{"formula": "Zr3Zn3N", "sg": "Fd-3m", "case": "Sn substituting for Zn (6-fold site), 1 in 12", "xc": "r²SCAN+SOC", "DOS within ~0.4 eV of EF [states/eV per atom]": 0.580}
{"formula": "(110) tetragonal Zr₅RuFe₄ surface", "sg": "P4/mmm", "case": "t_film = 4.5 Å", "xc": "PBEsol+DMFT", "highest long-lived on-site d-electron moment in the paramagnetic (PM) phase [Bohr magnetons]": 0.754, "largest instantaneous d-shell magnetic moment [Bohr magnetons]": 1.884, "quasiparticle mass renormalisation": 1.641}
{"formula": "cubic Zn₃N₂", "sg": "Ia3̄", "case": "arsenic atom occupying a nitrogen lattice site (site 2 of 2), site fraction 1/16", "xc": "optB88-vdW+U", "calculated E_gap (HOMO-LUMO) [eV]": 0.000}
{"formula": "(112̄0) hexagonal CrRh₃ surface", "sg": "P6̄m2", "case": "t_film = 6.6 Å", "xc": "DFT-r2SCAN", "remark": "doubtful", "work function [eV]": 4.2}
{"formula": "MoMn2Al", "sg": "P4/mmm", "case": "(110) surface, 4.2 Å film", "xc": "DFT-PBEsol", "remark": "doubtful", "calculated VBM–CBM gap [eV]": 0.0}
{"formula": "rhombohedral Li₂CaMgCl₆", "sg": "R3", "case": "zinc atom occupying a calcium lattice site, site fraction 1/4", "xc": "SevenNet-0 (machine-learned potential)", "ΔE_sub [eV]": 4.2}
{"formula": "orthorhombic In₃Al₂PAs₄", "sg": "Imm2", "xc": "OFR2", "remark": "doubtful: it includes the strain energy of another functional's geometry", "ΔEf [eV per atom]": -0.4}
{"formula": "(010) monoclinic MnGa₂O₄ surface", "sg": "C2/m", "case": "t_film = 7.5 Å", "xc": "DFT-PBEsol", "remark": "not the ground state", "magnetic moment [μ_B/atom]": 0.7}
{"formula": "Sr3NBi", "sg": "P63/mmc", "case": "P substituting for N, 1 in 6", "xc": "DFT-HSE06", "calculated max. energy gap near EF [eV]": 0.604, "calculated E_gap (HOMO-LUMO) [eV]": 0.604, "experiment": "undoped Sr3NBi (Pm-3m): band gap = 0.89 eV (powder, diffuse reflectance)"}
{"formula": "(100) monoclinic SrIn₂I₄ surface", "sg": "C2/m", "case": "t_film = 6.1 Å", "xc": "HSE12", "calculated VBM–CBM gap [eV]": 3.4}
{"formula": "(100) tetragonal IrRhGe₄ surface", "sg": "I4₁/amd", "case": "t_film = 8.3 Å", "xc": "DFT-HSE06", "DOS within ~0.2 eV of EF [states/eV per atom]": 0.341}
{"formula": "rhombohedral Al₅P₂As₂Sb", "sg": "R3m", "case": "bismuth atom occupying a phosphorus lattice site (site 1 of 2), site fraction 1/8", "xc": "DFT-HSE06", "calculated max. energy gap near EF [eV]": 0.832, "calculated E_gap (HOMO-LUMO) [eV]": 0.832}
{"formula": "monoclinic ZrMoTe₄", "sg": "Cm", "case": "isolated sheet, 2-layer-thick film", "xc": "rVV10", "work function [eV]": 5.3}
{"formula": "MgY2F8", "sg": "C2/m", "case": "(110) surface, 11.0 Å film", "xc": "r²SCAN+D3(BJ)+SOC", "conduction band minimum below the vacuum level [eV]": 1.1}
{"formula": "(110) tetragonal Pd₄CuAl₃ surface", "sg": "P4/mmm", "case": "t_film = 6.4 Å", "xc": "DFT-r2SCAN", "DOS within ~0.2 eV of EF [states/eV per atom]": 0.366}
{"formula": "(112̄0) trigonal Hf₂NiCu₃Al₂ surface", "sg": "P3m1", "case": "t_film = 10.4 Å", "xc": "DFT-PBEsol", "DOS within ~0.2 eV of EF [states/eV per atom]": 0.591}